Computed values

According to DFT (PBEsol), W2MoO9 (space group P-3m1) (uniaxially strained by -1.5% along [0001]) has a theoretical bandgap energy of 0.27 eV.
Experimentally, unstrained CoCl2 (R-3m) has an optical gap of 3.35 eV (single crystal, charge-transfer absorption edge). According to HSE06 hybrid DFT, CdCl2-type cobalt(II) chloride (uniaxially strained by +0.8% along [11-20]) has a theoretical bandgap energy of 4.17 eV.
According to r2SCAN meta-GGA, WHfSe4 (space group P3m1) has a theoretical bandgap energy of 0.00 eV.
According to DFT-LDA, Pb2SiGeO8 (space group Pm) has a theoretical bandgap energy of 0.16 eV.
At the HSE06@PBE level, CdBe3SSe3 (space group R3m) shows a theoretical bandgap energy of 3.46 eV.
According to HSE06@PBE, SnGeSeTe (space group R3m) (uniaxially strained by +1% along [0001]) has a theoretical bandgap energy of 0.68 eV.
At the HSE06@PBE level, MgSnO2 (space group P4/nmm) shows a theoretical bandgap energy of 2.13 eV.
When Mo2S3Se (alloy, P63/mmc) is measured, the optical gap is 1.79 eV (1 layer, photoluminescence). At the GLLB-SC level, Mo2S3Se (space group P21/m) ((001)-plane biaxial strain: +1.2%) shows a theoretical bandgap energy of 1.06 eV.
According to PW91, MnWF6 (space group R-3) (+1.6% biaxial strain in the (0001) plane, other dimensions held) has a theoretical bandgap energy of 0.00 eV.
According to r2SCAN meta-GGA, a two-dimensional structure of boron nitride (BN) (-1.5% in-plane biaxial strain) has a theoretical bandgap energy of 5.18 eV.
At the DFT (PBEsol) level, Al5B2P7 (space group Imm2) ((001)-plane biaxial strain: -1.5%) shows a theoretical bandgap energy of 0.71 eV.
At the DFT (PBEsol) level, YHfFe4 (space group F-43m) (on the lattice of ScHfFe4) shows a theoretical bandgap energy of 0.00 eV.